{"compound": "L21 AlFeNi2", "method": "r²SCAN", "rigidity modulus [GPa]": 41.6, "modulus of elasticity in tension [GPa]": 116}
{"compound": "CaBiO2Cl", "space_group": "P21/m", "system": "(001) surface", "method": "r²SCAN+rVV10", "specific surface energy [J/m2]": 0.5}
{"compound": "WZn2Te2Cl4", "space_group": "R3m", "method": "HSE", "computed band gap [eV]": 1.5}
{"compound": "Na2Pd4As2Cl", "space_group": "R-3m", "method": "r²SCAN", "crystallographic density D_x [g/cm3]": 6.13, "cohesive energy [eV/atom]": 3.58, "electronic density of states at the Fermi level N(E_F) [per eV per atom]": 0.352}
{"compound": "Sr2NBr", "space_group": "R-3m", "method": "r²SCAN+rVV10", "V/N [Å³/atom]": 24, "experiment": "volume 24.37 Å³/atom (diffraction)"}
{"compound": "Fe2AsF3", "space_group": "I-4m2", "method": "r²SCAN+U", "enthalpy of formation [eV/atom]": -1.6}
{"compound": "LuLaBaO4", "space_group": "Pnma", "method": "HSEsol", "enthalpy of formation [eV/atom]": -3.4}
{"compound": "B3O4F", "space_group": "Pnma", "method": "r²SCAN", "magnetic moment [μB per atom]": 0.0}
{"compound": "CaCoIn2", "space_group": "Cmcm", "method": "r²SCAN", "magnetic moment [μB per atom]": 0.0}
{"compound": "PdCaF6", "space_group": "R-3", "method": "r²SCAN+rVV10", "enthalpy of formation [eV/atom]": -2.6}
{"compound": "cubic ZnLiSb", "method": "r²SCAN", "crystallographic density D_x [g/cm3]": 5.28, "energy relative to the most stable decomposition products [meV/atom]": -48, "cohesive energy [eV/atom]": 2.32, "experiment": "ZnLiSb (GaGeLi type, P63mc): density 5.222 g/cm³"}
{"compound": "CuMgSm", "space_group": "P-62m", "method": "r²SCAN", "enthalpy of formation [eV/atom]": -0.2}